formula; space group; case; functional; result; experiment
PbHfSi2O8; Pmma, #51; -; DFT-r2SCAN; electronic permittivity by r2SCAN 4.16; -
SrZn2P2; P-3m1, #164; hydrogen interstitial defect (H_{i}); r²SCAN, against HSE06's band edges; "defect's deepest level, from the nearer band edge 0.71 eV; defect's donor level, below the conduction-band bottom 0.76 eV; interstitial hydrogen's acceptor level above the valence-band top 0.71 eV"; -
2H-copper indium oxide; P6_3/mmc, #194; -; DFT-r2SCAN; electronic permittivity by r2SCAN 4.98; -
Si: silicon with 1 C, 2 O and 1 H added, and 1 Si removed, structure d6726a; -; -; PBEsol; energy from the start -1.37 eV; -
NpGa2Si; Cmcm; -; DFT-r2SCAN; "energy above competing phases 33 meV/atom; states at Fermi level 0.39 per eV per atom"; -
1T-platinum diselenide; -; -; r²SCAN+rVV10; net moment 0.00 μB per atom; -
cesium tetraiodomercurate(II); P2_1/m, #11; -; r²SCAN+rVV10; volume 47.2 Å³ per atom; Cs2HgI4 (P21): volume = 50.80 Å³/atom (diffraction)
TlGaF6 (01-12); R-3, #148; atoms: as cut; r²SCAN+rVV10; "semilocal ionisation energy 11.18 eV; semilocal electron affinity 7.82 eV"; -
zirconium molybdate; P-3m1, #164; -; DFT-r2SCAN; volume 16.7 Å³ per atom; ZrMo2O8 (C2/c): volume = 13.00 Å³/atom (diffraction)
1T-hafnium disulphide; -; -; DFT-HSE06; calculated band gap 1.85 eV; band gap = 1.96 eV (1T octahedral layered)
SrCaHg2O4; R-3m, #166; -; DD-r²SCANH with spin-orbit coupling; excess of the least direct gap over the band gap by DD-r2SCANH 0.15 eV; -
NaIrSe2; R-3m, #166; -; DFT-HSE06; calculated band gap 1.75 eV; -
EuSF; P4/nmm, #129; -; DFT-r2SCAN; "density 6.36 g/cm³; energy above competing phases 76 meV/atom; cohesive energy 4.91 eV/atom; states at Fermi level 0.89 per eV per atom"; density = 6.669 g/cm³ (tetragonal PbFCl type, X-ray density)
LiBaIr; P6_3/mmc, #194; -; DFT-PBE; energy of formation 0.02 eV per atom; -
YCu2P2; P-3m1, #164; -; DFT-r2SCAN; "density 5.49 g/cm³; energy above competing phases -7 meV/atom; cohesive energy 4.58 eV/atom; states at Fermi level 0.47 per eV per atom"; -
NaLaSiSe4; Ama2, #40; -; DFT-r2SCAN; volume 26.5 Å³ per atom; -